DFT results

Cu-Ni-Au-In compound CuNiAuIn2 [Cm] by SCAN+rVV10 → DOS within ~0.4 eV of EF 0.399 states/eV per atom
spinel MgV2O4 [Fd-3m] by DFT (PBEsol) (remark: not the ground state) → DOS within ~0.4 eV of EF 0.647 states/eV per atom, spin polarization P close to the Fermi level 72.90 %, maximum spin magnetic moment on a single atom 1.504 μB [lab value: ordered moment 0.47 μB (for V, the component along c, at a low temperature, by neutron diffraction, on a single crystal)]
Co-Pb compound CoPb2 [I4/mcm] by SCAN+rVV10 → DOS within ~0.4 eV of EF 0.805 states/eV per atom
manganese rhodium bismuth antimonide (Mn2Rh2BiSb) [P-4m2] by r2SCAN meta-GGA → DOS within ~0.4 eV of EF 0.616 states/eV per atom, spin polarization P close to the Fermi level 1.44 %, highest Γ-point phonon frequency of the simulation cell 202.0 cm⁻¹, maximum spin magnetic moment on a single atom 4.151 μB, excess enthalpy over a mechanical mixture of F-43m MnRhSb and F-43m MnRhBi 0.948 meV/atom
Nb-Rh-Pt-Zn compound NbRhPtZn [F222] by HSE06 hybrid DFT → DOS within ~0.4 eV of EF 0.288 states/eV per atom
MoAs2 [Pa-3] by MS0 → DOS within ~0.4 eV of EF 0.662 states/eV per atom, spin polarization P close to the Fermi level 50.78 %, maximum spin magnetic moment on a single atom 2.143 μB
Hf2ZrZn3Al6 [C2/m] by r2SCAN meta-GGA → DOS within ~0.4 eV of EF 0.250 states/eV per atom, highest Γ-point phonon frequency of the simulation cell 355.3 cm⁻¹, excess enthalpy over a mechanical mixture of P4/mmm HfZnAl2 and P4/mmm ZrZnAl2 0.086 meV/atom
lanthanum scandium sulfide (LaScS2) [P4/mmm] by rev-vdW-DF2 → DOS within ~0.4 eV of EF 0.666 states/eV per atom, excess enthalpy over a mechanical mixture of Fm-3m ScS and Fm-3m LaS 171.2 meV/atom
HfSc3Ta4Ga4 [I4mm], -3% uniaxial strain along [100] by HSE06 hybrid DFT → DOS within ~0.4 eV of EF 0.486 states/eV per atom, uniaxial stress σ (positive in tension) -9.074 GPa
Sc-Zr-Ir compound ScZrIr2 [C2/m] by HISS → DOS within ~0.4 eV of EF 0.282 states/eV per atom
ordered LaYP0.5Sb0.5Bi [P2/m] by rev-vdW-DF2 → DOS within ~0.4 eV of EF 0.224 states/eV per atom
Al2Ga4N3As3 [P-4m2] by DFT-LDA → DOS within ~0.4 eV of EF 0.144 states/eV per atom
lanthanum yttrium rhodium carbide (LaY2Rh3C6) [C2] by r²SCAN+D3(BJ)+SOC → DOS within ~0.4 eV of EF 0.190 states/eV per atom
TiTe2 [Pbcn] by HSE12+SOC → DOS within ~0.4 eV of EF 0.381 states/eV per atom
AlGa3PN3 [Pm] by rVV10 → DOS within ~0.4 eV of EF 0.041 states/eV per atom
Pt-Au compound PtAu3 [P4/mmm] by WC → DOS within ~0.4 eV of EF 0.464 states/eV per atom